Calculations on Ta₄Ge₃Sn (space group R3m) with r2SCAN+SOC yield an average volume per atom of 19 Å3/atom.
With r2SCAN, we obtain for ZnPd (space group P2₁3) a density of 9.939 g/cm^3, a nearest-neighbor distance averaged over all atoms of 2.584 angstrom, a lattice parameter a of 4.860 angstrom and an average distance from the Zn site to its 7 nearest neighbors of 2.602 angstrom.
Calculations on AlIn₃Sb₂As₂ (space group C2) with HSE06 yield a calculated VBM–CBM gap of 0.8 eV.
Calculations on SnSi₃Ge₂N₈ (space group Pm) with r2SCAN yield a hole conductivity effective mass (directional harmonic mean) of 1.391 m0, a highest Γ-point phonon frequency of the simulation cell of 1027 cm⁻¹ and a mixing enthalpy with respect to Pm SnSi₅N₈ and Pm SnGe₅N₈ of 16.23 meV per atom.
With PBEsol, we obtain for Al₄InSb₅ (space group I4̄) a calculated VBM–CBM gap of 1.1 eV.
With r2SCAN+D4, we obtain for InK₂I₅ (space group C2) a ΔE_f of -1.4 eV per atom.
Calculations on calcite-type MgCO₃ (biaxially strained by +0.75% in the (0001) plane) with WC yield an average volume per atom of 9 Å3/atom. As measured, unstrained MgCO3 (R-3c) has a volume of 9.30 Å³/atom (diffraction).
Calculations on Nb2Mo3 (space group C2/m) with mBEEF yield a calculated VBM–CBM gap of 0.0 eV.
Calculations on Ba₂TlRbCl₆ (space group R3) with HSE06 yield a B_0 of 17 GPa.
Calculations on Zn₂Co₂Ge (space group P3̄m1) with HSE06 yield a density of electronic states g(E) within roughly 0.2 eV on either side of the Fermi level of 0.371 states/eV per atom.
With PET-OMat-S+D3(BJ) (machine-learned potential), we obtain for AlIn₃P₃Sb (space group Cm) a frequency of the lowest Γ-point optical mode (negative values denote imaginary frequencies) of 29.21 cm⁻¹.
With PET-OMAD-S (machine-learned potential), we obtain for Sr2PdPtCd6 (space group Amm2) a G_Hill of 16.33 GPa, an E_VRH of 44.58 GPa, a Voigt-Reuss-Hill Poisson ratio ν_VRH of 0.365, a polycrystalline P-wave velocity of 3.097 km/s, a S-wave velocity of the polycrystalline material of 1.429 km/s and a Debye temperature (elastic) of 166.4 K.